TmNi4In (F-43m): theory against experiment

Lattice constant a
- calculated, PBEsol: 6.917 Å
- expt.: 6.993 Å (MgCu4Sn type)

Volume
- calculated, PBE: 14.4 Å³/atom
- calculated, r2SCAN: 13.89 Å³/atom
- calculated, PBEsol: 13.7 Å³/atom
- expt.: 14.25 Å³/atom (diffraction)